* GaO₈P₂Rb₃ (C2/m, No. 12): r2SCAN+D4 calculated energy band gap 5.06 eV
* GeLa₃ (Pm3̄m, No. 221), at the lattice parameters of La₃Sn: WC calculated energy band gap 0.00 eV
* HfMgO₅Si (Cc, No. 9): PBEsol calculated energy band gap 4.41 eV
* Ir6Al2B (Fm-3m): r2SCAN calculated energy band gap 0.00 eV
* stannite Cu₂GeHgTe₄ (I4̄2m, No. 121): MN15 calculated energy band gap 1.63 eV
* Ba₃MgO₄ (Cmmm, No. 65): r2SCAN calculated energy band gap 2.19 eV
* Cr₂Ni (Fmmm, No. 69): HSE06 calculated energy band gap 0.00 eV
* CoFeNi₄Pt₂ (C222, No. 21): HISS calculated energy band gap 0.00 eV
* GaInSSe (Cm, No. 8), -0.75% (001) biaxial strain: r2SCAN+D3(BJ) calculated energy band gap 1.61 eV
* CdSe (P4₂/mnm, No. 136), at the lattice parameters of CdS: DD-r2SCANH calculated energy band gap 2.46 eV; vs observed: unstrained CdSe (α, P63mc): band gap 1.74 eV (298 K)
* As₈GeMg₄Sn₃ (P1, No. 1): LDA calculated energy band gap 0.49 eV
* AsIn (P4₂/mnm, No. 136): HSE06 calculated energy band gap 0.55 eV; vs observed: AsIn (sphalerite, F-43m): band gap 0.36 eV (at Γ)
* Na3MoO3F3 (R3), -4.5% biaxial strain in the (0001) plane: mTASK calculated energy band gap 5.30 eV
* HgMn₅S₂Te₄ (P3m1, No. 156), at the lattice parameters of Cd₅HgS₂Te₄: HISS calculated energy band gap 1.16 eV
* Al2Se2Te (Immm): LDA calculated energy band gap 0.00 eV
* O₄SiZn₂ (I4̄2d, No. 122): DD-RSH-CAM+SOC calculated energy band gap 6.85 eV; vs observed: O4SiZn2 (willemite, R-3): band gap 5.4 eV
* CaMg₂Sr (C2/m, No. 12): optB88-vdW calculated energy band gap 0.00 eV
* AgScSeTe (R3̄m, No. 166), P = 0.5 GPa: HSE06 calculated energy band gap 1.74 eV
* SSe₄Zn₅ (R3m, No. 160): r2SCANh calculated energy band gap 2.52 eV; vs observed: ZnS0.2Se0.8 (P63mc): band gap 2.84 eV (nanostructure, UV-vis absorption edge)
* Al₄C₄Si (P6₃mc, No. 186), -1.5% (0001) biaxial strain: r2SCAN calculated energy band gap 1.43 eV; vs observed: unstrained Al4C4Si (hexagonal wurtzite-type Al4C4Si, P63mc): band gap 2.5 eV (phase modulated spectroscopic ellipsometry)
* L12-ordered CrPt₃, +1.5% (001) biaxial strain: BEEF-vdW calculated energy band gap 0.00 eV
* B₂Fe (Pnma, No. 62), P = 20 GPa: mBJ calculated energy band gap 0.52 eV
* GeMg₂O₄ (Imma, No. 74), -1% uniaxial deformation along [001]: r2SCAN calculated energy band gap 3.81 eV; vs observed: GeMg2O4 (spinel, Fd-3m): optical gap 5.1 eV (film, spectroscopic ellipsometry)
* SnGe2Br6 (C2/m): HSE06 calculated energy band gap 2.60 eV